{"compound": "ZrCo5", "space_group": "F-43m", "method": "DFT (r2SCAN)", "remark": "without LO-TO splitting", "highest zone-center phonon [cm⁻¹]": 335}
{"compound": "C4H10N2O4", "space_group": "P2_12_12_1", "system": "-1.5% biaxial strain in the (001) plane", "method": "EV93", "remark": "doubtful", "hole mass (harmonic mean over directions) [m_e]": 5.369}
{"compound": "NbCu2", "space_group": "I4/mmm", "system": "on the lattice of MoCu2", "method": "DFT-PBEsol", "bulk modulus [GPa]": 225}
{"compound": "wurtzite-stannite Cu2CdSiSe4", "method": "DFT-PBEsol", "electron effective mass [electron masses]": 0.07}
{"compound": "6R-TaSe2", "space_group": "R3m", "system": "-1% biaxial strain in the (0001) plane", "method": "r²SCAN+D3(BJ)", "strain normal to the (0001) plane [%]": 0.410}
{"compound": "Cu2GeS2Te", "space_group": "Imm2", "method": "WC", "bulk modulus [GPa]": 73}
{"compound": "CrRu4", "space_group": "I4/m", "method": "DFT (r2SCAN)", "formation energy [eV per atom]": 0.19}
{"compound": "LaPdCuLi", "space_group": "R3m", "method": "PET-OMat-S (machine-learned potential)", "formation energy [eV per atom]": -0.42}
{"compound": "Ta2WSi3C6", "space_group": "P3m1", "method": "hybrid DFT (HSE06)", "calculated band gap [eV]": 0.00}
{"compound": "Hf2Mn4Al3", "space_group": "P-3m1", "method": "DFT (LDA)", "density of states within about 0.2 eV of the Fermi level [states/eV per atom]": 0.676, "spin polarisation near the Fermi level [%]": -85.53, "largest spin moment on one atom [μB]": 1.280, "magnetocrystalline anisotropy (positive for an easy axis) [meV/atom]": 0.153, "magnetocrystalline anisotropy per volume (positive for an easy axis) [MJ/m³]": 1.775, "orbital moment of the most magnetic element [μB]": 0.022}
{"compound": "CsB3S5", "space_group": "P1", "system": "-1.5% uniaxial strain along [100]", "method": "DFT-PBEsol", "electron effective mass [electron masses]": 1.04}
{"compound": "SrSb4O6Br2", "space_group": "I4/mmm", "system": "-0.75% biaxial strain in the (001) plane", "method": "vdW-DF3-opt1", "volume [Å³ per atom]": 17.6}
{"compound": "scandium bismuthide", "space_group": "P2_13", "method": "DFT-PBEsol", "Poisson's ratio (Hill average)": 0.289, "longitudinal speed of sound in a polycrystal [km/s]": 3.623, "transverse speed of sound in a polycrystal [km/s]": 1.974, "elastic Debye temperature [K]": 225.2}
{"compound": "C5Br8F4N2O", "space_group": "C2/c", "method": "DFT (LDA)", "remark": "doubtful: it includes the strain energy of another functional's geometry", "formation energy [eV per atom]": -0.13}
{"compound": "CrB-type YGe", "method": "DFT (r2SCAN)", "density of states within about 0.2 eV of the Fermi level [states/eV per atom]": 0.453, "mean Fermi velocity [10⁵ m/s]": 5.128}
{"compound": "WCo2Ni", "space_group": "P4/mmm", "method": "RPA@PBEsol", "remark": "doubtful: it includes the strain energy of another functional's geometry", "formation energy [eV per atom]": 0.07}
{"compound": "AuAgC4P4", "space_group": "P2/c", "method": "N12-SX", "calculated band gap [eV]": 1.82}
{"compound": "InB2N3", "space_group": "P6_3/m", "system": "at 2 GPa", "method": "optB88-vdW", "electron effective mass [electron masses]": 0.28}
{"compound": "Sc2Se", "space_group": "P-3m1", "method": "LAK", "density of states within about 0.2 eV of the Fermi level [states/eV per atom]": 0.910}
{"compound": "Sc3IrO6", "space_group": "R-3", "method": "DFT-PBEsol", "remark": "doubtful", "electron effective mass [electron masses]": 2.60}
{"compound": "Co3AgAl3", "space_group": "I4mm", "system": "on the lattice of Co3AgCu3", "method": "DFT-PBEsol", "magnetic moment [μB per atom]": 0.46}
{"compound": "PdNi3", "space_group": "C2/m", "system": "spins ferromagnetic", "method": "PBEsol+SOC", "magnetic moment [μB per atom]": 0.56, "measured": "Ni0.75Pd0.25 (alloy, Fm-3m): saturation moment per atom 0.59 μB"}
{"compound": "Pt2Pd3Ni3", "space_group": "Pmmm", "system": "on the lattice of Fe2Pd3Ni3", "method": "GAM", "density of states within about 0.2 eV of the Fermi level [states/eV per atom]": 1.544, "spin polarisation near the Fermi level [%]": -72.72, "largest spin moment on one atom [μB]": 0.894}
{"compound": "Fe2CoNiB4", "space_group": "Cm", "method": "TM", "remark": "doubtful: it includes the strain energy of another functional's geometry", "energy relative to the Amm2 order [meV/atom]": -5.864}
{"compound": "AuSe2Br6", "space_group": "P-1", "system": "at 1 GPa", "method": "rev-vdW-DF2", "density of states within about 0.2 eV of the Fermi level [states/eV per atom]": 0.312}
{"compound": "Zr5NbC5", "space_group": "C2/m", "system": "+1.5% uniaxial strain along [001], other dimensions held", "method": "hybrid DFT (HSE06)", "density of states within about 0.4 eV of the Fermi level [states/eV per atom]": 0.259, "energy relative to the unstrained cell [meV/atom]": 4.013, "uniaxial stress, positive in tension [GPa]": 6.186}
{"compound": "VCr2", "space_group": "P2_1/m", "method": "DFT (LDA)", "remark": "doubtful: it includes the strain energy of another functional's geometry", "formation energy [eV per atom]": -0.04}
{"compound": "V4Cd5O12", "space_group": "C2/c", "method": "DFT (r2SCAN)", "volume [Å³ per atom]": 12.4}
{"compound": "Ga5AlP4Sb2", "space_group": "P3m1", "method": "DFT (r2SCAN)", "formation energy [eV per atom]": -0.36}
{"compound": "C5H10CdN4O4S2", "space_group": "P2_12_12_1", "system": "at 6 GPa", "method": "r²SCAN+D3(BJ)", "remark": "doubtful: two programs disagree under rVV10", "electron effective mass [electron masses]": 3.18}
{"compound": "NiAgCu6", "space_group": "Pmm2", "system": "+2% biaxial strain in the (010) plane, other dimensions held", "method": "SG4", "density of states within about 0.2 eV of the Fermi level [states/eV per atom]": 0.412}
{"compound": "AcRuCoO6", "space_group": "P-31m", "method": "DFT (r2SCAN)", "formation energy [eV per atom]": -1.87}